HfZr2Ti2N5 (I4/mmm) by PET-MAD-S 1.6 (machine-learned potential) -> average volume per atom 11.1 A^3/atom
NbReS$_6$W (Cm) by PBE+D3(BJ) -> average volume per atom 17.5 A^3/atom
SnF2 (P41212) by PET-OMAD-S (machine-learned potential) -> average volume per atom 17.5 A^3/atom [measured: SnF2 (P212121): volume = 18.11 Å³/atom (diffraction)]
Fe (Fm-3m) by MACE-MPA-0 (machine-learned potential) -> average volume per atom 10.3 A^3/atom [measured: volume = 11.58 Å³/atom (diffraction)]
Al$_6$As$_8$GaIn (Imm2) by DFT (r2SCAN) -> average volume per atom 23.5 A^3/atom
InNaTe$_2$ (I4/mcm) by DFT (PBEsol) -> average volume per atom 30.1 A^3/atom [measured: volume = 31.53 Å³/atom (diffraction)]
SrCo2P2 (I4/mmm) by DFT (PBEsol) -> average volume per atom 15.9 A^3/atom [measured: volume = 16.71 Å³/atom (diffraction)]
SrScSn2Si2 (Amm2) by PET-OMAD-S (machine-learned potential) -> average volume per atom 22.7 A^3/atom
MoPt2-type Ni$_2$V by MEAM (force field) (remark: doubtful: it relaxed to a cell whose proportions differ from the given one's by over 8%) -> average volume per atom 12.1 A^3/atom [measured: volume = 11.57 Å³/atom (diffraction)]
TaWGeSi3 (Amm2) by SevenNet-l3i5 (machine-learned potential) -> average volume per atom 14.6 A^3/atom
elemental sulfur (P3$_1$21) by DFT-LDA (remark: doubtful: it relaxed to a cell whose proportions differ from the given one's by over 8%) -> average volume per atom 20.7 A^3/atom [measured: S (Fddd): volume = 25.78 Å³/atom (diffraction)]
zinc-blende AlAs (F-43m) by DFT (r2SCAN) -> average volume per atom 22.9 A^3/atom [measured: volume = 22.67 Å³/atom (diffraction)]